DFT results

DFT (PBEsol) gives the (001) face of monoclinic AgLaCaTe3 (P21/m, no. 11) (9.5 Å thick) a surface energy of 0.30 J/m2.
HISS gives the (010) face of orthorhombic YBaNO (Pca21, no. 29) (8.4 Å thick) an ionization potential of 2.80 eV.
hybrid DFT (HSE06) gives an As-for-Si substitution (As(Si)) (site 5 of 8) in trigonal Ge3Si8C (P3m1, no. 156) (substitution level 1/32) a calculated gap between filled and empty levels of 0.000 eV.
r2SCAN+rVV10 gives a neutral vacancy on the S sublattice (V(S)) (next to 2 Cd and 4 Pb) in orthorhombic CdPbSTe (Pmm2, no. 25) (32-atom cell, chemical potentials of the pure elements) a formation energy of 2.24 eV.
DFT (r2SCAN) predicts that the (100) face of tetragonal IrCs2Cl4Br2 (I4/mmm, no. 139) (7.4 Å thick) has a magnetic moment of 0.11 μB/atom.
MACE-MPA-0 (machine-learned potential) gives the (11-20) face of hexagonal TlY2RbS4 (P-6m2, no. 187) (10.0 Å thick) a surface energy of 0.60 J/m2.
DFT (r2SCAN) predicts that rhombohedral Sn2LiNaBr6 (R3, no. 146) has a lattice constant a of 7.493 Å and a lattice constant c of 20.03 Å.
BLYP gives the (010) surface of Sb4Se3Te3 (Immm) (9.1 Å film) (remark: doubtful: it includes the strain energy of another functional's geometry) a surface energy of 0.03 J/m2.
PET-OMat-S (machine-learned potential) predicts that the (311) face of cubic InPd3 (Pm-3m, no. 221) (7.2 Å thick) has a surface energy of 1.27 J/m2.
hybrid DFT (HSE06) gives Tl substituting for Al in Sr3Al2Ge4 (C2/m) (1 in 6) a calculated gap between filled and empty levels of 0.000 eV.
EV93 predicts that the (11-20) face of rhombohedral GeHfO3 (R3m, no. 160) (5.8 Å thick) has a calculated smallest direct gap of 3.461 eV.
DFT (r2SCAN) gives a Hg-for-Al substitution (Hg(Al)) (site 2 of 2) in monoclinic Al4Ga3N7 (C2/m, no. 12) (substitution level 1/16) a net spin moment of the cell of 1 μB and a largest spin moment on one atom of 0.176 μB.
DFT (PBEsol) predicts that a (10-10)-oriented film of Zr2HfC3 (~11 Å thick ({211} of the parent cubic lattice), outermost C replaced by Si) has a density of states within about 0.2 eV of the Fermi level of 0.403 states/eV per atom.
DFT (r2SCAN) gives a Sb-for-Si substitution (Sb(Si)) (site 1 of 2) in orthorhombic AuCaSrSi3 (Fmmm, no. 69) (substitution level 1/12) a substitution energy of 0.44 eV.
mBEEF gives a neutral Ga-on-Se antisite (Ga(Se)) (site 2 of 4) in trigonal Ga8TeSe4S3 (P3m1, no. 156) (48-atom supercell) (remark: doubtful: the moment doesn't fit the electron count, so bands are partly filled on this k-mesh) a net spin moment of the cell of 0.889 μB and a largest spin moment on one atom of 0.163 μB.
r2SCAN+SOC gives the (101) face of tetragonal AlAuS2 (P42/m, no. 84) (16.7 Å thick) (remark: doubtful: it includes the strain energy of another functional's geometry) a surface energy of 0.40 J/m2.
DFT (r2SCAN) gives a (100)-oriented film of CuPd2Sc (~10 Å thick ({110} of the parent tetragonal lattice)) a calculated band gap of 0.00 eV.
DFT (PBEsol) gives a Lu-for-Ru substitution (Lu(Ru)) in pyrite-type RuO2 (substitution level 1/8) a density of states within about 0.4 eV of the Fermi level of 0.589 states/eV per atom.
In the lab, Mg2PN3 (Cmc21) shows a band gap of 5.3 eV (powder, N K-edge X-ray emission and absorption spectroscopy). GW (G0W0 from r2SCAN) predicts that wurtzite-derived Mg2PN3 has a calculated widest gap near the Fermi level of 5.456 eV and a calculated gap between filled and empty levels of 5.456 eV.
DFT (PBEsol) gives the (001) face of orthorhombic Sn2CuSr (Cmcm, no. 63) (6.8 Å thick) a work function of 4.03 eV.
DFT (r2SCAN) gives a Ni-for-Cu substitution (Ni(Cu)) in orthorhombic CuSc3 (Pnma, no. 62) (substitution level 1/8) a calculated gap between filled and empty levels of 0.000 eV.
DFT (r2SCAN) gives orthorhombic SnCa2S2O2 (Pbam, no. 55) an electron effective mass of 0.37 m_e.
DFT (PBEsol) gives monoclinic Zn3CdS2Se2 (Cm, no. 8) (remark: without LO-TO splitting) a highest zone-center phonon of 317 cm-1.
WC gives a W-for-Nb substitution (W(Nb)) (site 3 of 4) in trigonal Nb2CN (P3m1, no. 156) (25% W-doped) a density of states within about 0.4 eV of the Fermi level of 0.393 states/eV per atom.
Experiment gives bulk VLuO4 (I41/amd) a band gap of 3.87 eV (luminescence excitation spectra). r2SCAN+rVV10 predicts that the (101) face of scheelite-type VLuO4 (13.5 Å thick) has a calculated band gap of 3.12 eV.
hybrid DFT (HSE06) predicts that monoclinic ordered Cd0.4Zn0.6S (C2, no. 5) has a calculated smallest direct gap of 2.689 eV.
MACE-MPA-0 (machine-learned potential) gives Sn substituting for Al (site 1 of 2) in Ga2AlAs3 (R3) (1 in 8) a substitution energy of 0.96 eV.
r2SCAN+rVV10 predicts that a neutral vacancy on the Ni sublattice (V(Ni)) in orthorhombic Ni2MgO4 (Cmcm, no. 63) (42-atom supercell) (remark: doubtful: the average over energy may be far from the value at the Fermi level itself, and can even change the other way) has a spin polarisation near the Fermi level of 60.42 %.
BEEF-vdW gives the (101) face of tetragonal ordered Mg0.2Zn0.8Sc (P4/mmm, no. 123) (9.7 Å thick) (remark: doubtful: it includes the strain energy of another functional's geometry) a surface energy of 1.39 J/m2.
DFT (PBEsol) gives the (11-20) surface of TiV2C2 (R-3m) (5.9 Å film) a density of states within about 0.2 eV of the Fermi level of 0.609 states/eV per atom.
r2SCAN+D3(BJ)-ATM gives tetragonal Rh2HfLa (P4/mmm, no. 123) a density of states within about 0.4 eV of the Fermi level of 0.751 states/eV per atom.
DFT (PBEsol) gives tetragonal In2Mn2Nb3Ta (I4/mmm, no. 139) a formation energy of -0.03 eV/atom.